{"formula": "LaNi3Cu2", "sg": "P6/mmm", "case": "-1.2% biaxial strain in the (0001) plane", "xc": "PET-OMat-S (machine-learned potential)", "remark": "without LO-TO splitting", "maximum zone-center phonon frequency (no LO-TO splitting) [cm⁻¹]": 286}
{"formula": "BaSr2Zn3O6", "sg": "C2, monoclinic", "xc": "DD-r2SCANH", "theoretical E_gap [eV]": 5.01}
{"formula": "Ag2ZnTiS3Te", "sg": "Cm, monoclinic", "xc": "GGA-PBEsol", "atomic volume [Å³/atom]": 22.7}
{"formula": "CuAgCoBr4", "sg": "I-4, tetragonal", "xc": "PBEsol+U", "remark": "doubtful: it includes the strain energy of another functional's geometry", "energy of mixing ΔE_mix (reference states: Cu2CoBr4 and Ag2CoBr4, both in space group I-42m) [meV per atom]": -0.059}
{"formula": "Y2SeS2", "sg": "C2/c", "xc": "r²SCAN", "average nearest-neighbor distance around Se (CN = 4) [angstrom]": 2.863, "average nearest-neighbor distance around S (CN = 4) [angstrom]": 2.736}
{"formula": "ordered Ba0.5Sr0.5CaOTe", "sg": "P3m1, trigonal", "xc": "HSE", "wavenumber of the lowest-lying optical phonon at the Brillouin zone centre (negative if imaginary) [cm⁻¹]": 47.14}
{"formula": "Ga", "sg": "Cmcm", "case": "at 12 GPa", "xc": "PET-OMat-S (machine-learned potential)", "wavenumber of the lowest-lying optical phonon at the Brillouin zone centre (negative if imaginary) [cm⁻¹]": 65.42}
{"formula": "Cd4ZnTe5", "sg": "I-4m2", "xc": "r²SCAN", "remark": "without LO-TO splitting", "maximum zone-center phonon frequency (no LO-TO splitting) [cm⁻¹]": 175}
{"formula": "Sc2O2S", "sg": "P-3m1", "case": "-4.5% uniaxial strain along [0001]", "xc": "GW (G0W0 from PBEsol)", "theoretical smallest valence-to-conduction band gap at the same k-point [eV]": 4.386}
{"formula": "Sc2ZnC", "sg": "P6_3/mmc, hexagonal", "xc": "GGA-PBEsol", "density of states within about 0.2 eV of the Fermi energy [states/eV per atom]": 0.934, "arithmetic mean of the Voigt and Reuss shear moduli [GPa]": 25.72, "polycrystalline Young's modulus (Hill) [GPa]": 69.54, "C11 [GPa]": 153.8, "C12 [GPa]": 62.63, "C13 [GPa]": 44.20}
{"formula": "ordered Sc0.5Ga0.5N", "sg": "C2/m, monoclinic", "xc": "r²SCAN", "remark": "without LO-TO splitting", "maximum zone-center phonon frequency (no LO-TO splitting) [cm⁻¹]": 683}
{"formula": "fergusonite LaNbO4", "sg": "C2/c", "case": "+1.6% uniaxial strain along [001]", "lab value": "LaNbO4 (C2/c): highest zone-centre phonon 803 cm⁻¹ (at room temperature, by Raman spectroscopy, on a polycrystal)", "xc": "GGA-PBEsol", "remark": "without LO-TO splitting", "maximum zone-center phonon frequency (no LO-TO splitting) [cm⁻¹]": 783}